Compound  Symmetry  Case  Method  Remark  Result  experimental value
WTiMo2Se8  Cm  -  vdW-DF3-opt1  -  D(E) averaged from about 0.4 eV below to about 0.4 eV above EF 0.370 states/eV per atom  -
orthorhombic CoMnGe  -  -  r²SCAN  -  magnetic moment 1.33 μB per atom  saturation moment per atom = 1.387 μB (polycrystal, 5 K, SQUID magnetometry)
Au2PtIrBa6  R3, rhombohedral  Hg replacing Au (site 2 of 2), dopant: Hg, 7.14%  PBEsol  -  D(E) averaged from about 0.4 eV below to about 0.4 eV above EF 0.643 states/eV per atom  -
Sc8Si  I4/mmm  -  optB88-vdW  doubtful: it includes the strain energy of another functional's geometry  ΔHf -0.12 eV/atom  -
Ca5As4P4 (010) surface  C2/m, monoclinic  6.0 Å thick layer  r2SCAN+D3(BJ)  -  ionisation energy 3.41 eV  -
stannite CoCu2GeS4  -  -  WC  not the ground state; doubtful: the moment doesn't fit the electron count, so bands are partly filled on this k-mesh  largest on-site spin moment 2.020 Bohr magnetons  -
Al4N2PAs  P3m1  (11-20) surface, 5.3 Å film  LDA  doubtful: it includes the strain energy of another functional's geometry  surface energy per unit area 0.80 J/m^2  -
Zn15Rh  P312, trigonal  neutral C interstitial defect, simulation box of 48 atoms  HSEsol  -  D(E) averaged from about 0.4 eV below to about 0.4 eV above EF 0.205 states/eV per atom  -
Ga4NAs3  Pm, monoclinic  Si replacing N, 1 out of 4  r²SCAN  -  lattice parameter along the a axis 6.349 Å; length of lattice vector b 3.802 Å; unit-cell parameter c 6.674 Å; mean dopant-site bond length (CN = 4) 2.392 Å; atomic volume change ΔΩ/Ω0 3.338 %  -
YMn2B2  I4/mmm  neutral Mn vacancy, 25-atom cell, from the pure elements  PBEsol  -  defect formation enthalpy ΔHf 2.19 eV  -
Al3Rh  P42/mnm, tetragonal  Ge replacing Al (2-fold site), 1 out of 24  r2SCAN+rVV10  -  D(E) averaged from about 0.4 eV below to about 0.4 eV above EF 0.206 states/eV per atom  -
Ta2Rh2In  I4/mmm  -  PBEsol  -  D(E) averaged from about 0.2 eV below to about 0.2 eV above EF 0.780 states/eV per atom; Voigt–Reuss–Hill shear modulus 41.54 GPa; Hill-averaged Young's modulus 115.9 GPa; second-order elastic constant C11 225.2 GPa; second-order elastic constant C12 194.0 GPa; second-order elastic constant C13 172.1 GPa  -
Cu2Ag3  I4/mmm, tetragonal  -  PBEsol  -  bulk modulus K 134 GPa  -
ordered Ga0.25Al0.75As  P3m1, trigonal  Zn replacing Al (site 2 of 3), 1 out of 12  r2SCAN+rVV10  -  computed largest gap near EF 1.431 eV; computed HOMO-LUMO gap 0.000 eV  undoped Ga0.25Al0.75As (alloy, F-43m): band gap = 2.0 eV (300 K, indirect, Schottky barrier photoresponse)
Ti2CaO4  Cmcm, orthorhombic  Sr replacing Ca, 1 out of 6  HSE06  -  D(E) averaged from about 0.4 eV below to about 0.4 eV above EF 0.042 states/eV per atom  -
Bi3Pd4SrBa2  C222, orthorhombic  Cd replacing Bi (5-fold site), 1 out of 9  HSE06  -  energy of substitution 0.61 eV  -
ZrYN2 (11-20) surface  R-3m, rhombohedral  13.2 Å thick layer  r²SCAN  -  D(E) averaged from about 0.2 eV below to about 0.2 eV above EF 0.343 states/eV per atom  -
HfMnMgSe4  Imma, orthorhombic  Bi replacing Mn, 1 out of 4  r²SCAN  doubtful: the moment doesn't fit the electron count, so bands are partly filled on this k-mesh  total magnetic moment per cell 5.16 Bohr magnetons; largest on-site spin moment 4.515 Bohr magnetons  -
Al5Cu2NiCoRu  Amm2, orthorhombic  -  r²SCAN  -  mean bond length at the Co site for 8-fold coordination 2.507 Å  -
Sc2SbTe  R3m, rhombohedral  -  PET-OMat-S (machine-learned potential)  -  V/N 25.9 Å³/atom  -
Hf4NiAl  I422  Zn substituting for Al, 1 in 4  r²SCAN  -  energy of substitution 0.40 eV  -
GeSSe  Pmm2, orthorhombic  -  optB88-vdW  doubtful: it relaxed to a cell whose proportions differ from the given one's by over 8%  frequency of the lowest Γ-point optical mode (negative values denote imaginary frequencies) 73.62 cm^-1  -
CuCo3TaTi  R3m, rhombohedral  Hf replacing Ti, 1 out of 4  r²SCAN  -  lattice parameter along the a axis 4.783 Å; unit-cell parameter c 11.38 Å; mean dopant-site bond length (CN = 16) 2.838 Å; atomic volume change ΔΩ/Ω0 1.316 %  -
Fe4Pt3Ni  P4/mmm  (110) surface, 9.4 Å film  PBEsol  -  D(E) averaged from about 0.2 eV below to about 0.2 eV above EF 0.834 states/eV per atom; spin polarization ratio near the Fermi energy -53.29 %; largest on-site spin moment 3.131 Bohr magnetons  -
Al2Ga3PAs4  Cm, monoclinic  -  r²SCAN  -  V/N 22.3 Å³/atom  -
SnHfS2Se2  C2/m, monoclinic  P replacing S (next to 3 Sn), 1 out of 8  LDA  doubtful  total magnetic moment per cell 0.396 Bohr magnetons; largest on-site spin moment 0.063 Bohr magnetons  -
LaFe2Si  -  (11-20) film, about 8 Å thick (on the ordered crystal's own axes), with Os for the outermost Fe  HSE12s  doubtful  work function Φ 3.51 eV  -
ScBa3O  Pm-3m, cubic  -  WC  -  D(E) averaged from about 0.4 eV below to about 0.4 eV above EF 1.596 states/eV per atom  -
LiNaC2N2  Pmc21, orthorhombic  -  PBEsol  -  ΔHf -0.16 eV/atom  -
Cu2AgSrSb2  P-3m1, trigonal  -  r2SCAN+SOC  -  computed band-gap energy 0.00 eV  -
WBa2O5  Pnma, orthorhombic  -  revM06  -  computed largest gap near EF 6.342 eV; computed HOMO-LUMO gap 6.342 eV  band gap = 3.9 eV (powder, UV-vis diffuse reflectance)
TaCaSr2O6  P21/c, monoclinic  La replacing Ca, 1 out of 4  r2SCAN+SOC  doubtful: it includes the strain energy of another functional's geometry  energy of substitution -3.39 eV  -